Simulation summary

PBE+U+D3(BJ) predicts that CuSnF6 (R-3, #148) has a density of electronic states g(E) within roughly 0.2 eV on either side of the Fermi level of 0.495 states/eV per atom, a spin polarisation near the Fermi level of -100 % and a largest local spin magnetic moment μ_spin of 0.796 μB.

rev-vdW-DF2 predicts that Janus SnSSe (P3m1) (remark: doubtful) has a hole conductivity effective mass (directional harmonic mean) of 0.792 m0.

GGA-PBEsol predicts that rock-salt MgO (+2.4% biaxial strain in the (001) plane) (remark: without LO-TO splitting) has a highest Γ-point phonon frequency of 440 1/cm. As measured, unstrained MgO (rocksalt, Fm-3m) has a highest zone-centre phonon of 396 cm⁻¹ (single crystal, 300 K, infrared spectroscopic ellipsometry).

GGA-PBE predicts that HfZr2TaSi4 (Pmmm, #47) has a density of electronic states g(E) within roughly 0.2 eV on either side of the Fermi level of 0.483 states/eV per atom.